Computed values

antifluorite sodium selenide by PBE0@PBE → calculated lowest direct band-gap energy E_dir 3.621 eV
2H-silicon carbide, +0.5% biaxial strain in the (10-10) plane by GW (G₀W₀@PBE) → calculated lowest direct band-gap energy E_dir 4.969 eV; vs expt.: unstrained SiC (cubic, F-43m): smallest direct gap = 6.0 eV (300 K)
calcite CaCO3 (space group R-3c) by GGA-PBEsol → calculated lowest direct band-gap energy E_dir 5.097 eV
C (space group Fd-3m), +2% biaxial strain in the (001) plane by r²SCAN → calculated lowest direct band-gap energy E_dir 5.311 eV; vs expt.: unstrained C (diamond, Fd-3m): smallest direct gap = 7.5 eV (approximate)
2H-aluminum nitride, +1% biaxial strain in the (0001) plane, other dimensions held by r²SCAN → calculated lowest direct band-gap energy E_dir 4.657 eV; vs expt.: unstrained AlN (wurtzite, P63mc): band gap = 6.2 eV (300 K, direct)
hawleyite (cadmium sulfide), +3% biaxial strain in the (001) plane by HSE06@PBE → calculated lowest direct band-gap energy E_dir 1.853 eV; vs expt.: unstrained CdS (sphalerite, F-43m): band gap = 2.42 eV (298 K)
rock-salt potassium fluoride by GW (G₀W₀@PBE) → calculated lowest direct band-gap energy E_dir 9.866 eV; vs expt.: band gap = 10.7 eV (rocksalt)
rhombohedral ordered Ga0.5In0.5N (space group R3m, rhombohedral) by mBJ → calculated lowest direct band-gap energy E_dir 1.284 eV; vs expt.: Ga0.5In0.5N (alloy, wurtzite, P63mc): band gap = 1.75 eV (film, 295 K, optical absorption)
InGaAlP3 (space group P3m1), +2.4% uniaxial strain along [0001], other dimensions held by r2SCAN+D3(BJ) → calculated lowest direct band-gap energy E_dir 1.482 eV
rock-salt CaSe (space group Fm-3m), +1% uniaxial strain along [001] by HSE → calculated lowest direct band-gap energy E_dir 4.000 eV; vs expt.: unstrained CaSe (NaCl type, Fm-3m): smallest direct gap = 4.9 eV (single crystal, 2 K, direct gap at X point)
zinc-blende BP (space group F-43m), +0.75% biaxial strain in the (110) plane by HSE06@PBE → calculated lowest direct band-gap energy E_dir 4.154 eV; vs expt.: BP (F-43m): smallest direct gap = 4.25 eV (film, photo- and electroreflectance)
zinc-blende CdTe (space group F-43m) by PBE+SOC → calculated lowest direct band-gap energy E_dir 0.465 eV; vs expt.: band gap = 1.44 eV (298 K)
wurtzite ZnS (space group P63mc), at 16 GPa by GW (G₀W₀@PBEsol) → calculated lowest direct band-gap energy E_dir 4.096 eV; vs expt.: ZnS (2H, P63mc) at ambient pressure: band gap = 3.91 eV (2 K, gap at Gamma)
cubic LiZnN (lithium zinc nitride) (space group F-43m, cubic), +1.5% biaxial strain in the (111) plane by GLLB-SC → calculated lowest direct band-gap energy E_dir 1.307 eV; vs expt.: unstrained LiZnN (F-43m): band gap = 1.98 eV (photoacoustic spectroscopy)
AlH3 (space group R-3c) by HSE06@PBE → calculated lowest direct band-gap energy E_dir 3.783 eV; vs expt.: optical gap = 3.72 eV (powder, UV-vis diffuse reflectance absorption edge)
SiGe (space group P-3m1), +1.2% uniaxial strain along [0001] by PBE0@PBE → calculated lowest direct band-gap energy E_dir 1.386 eV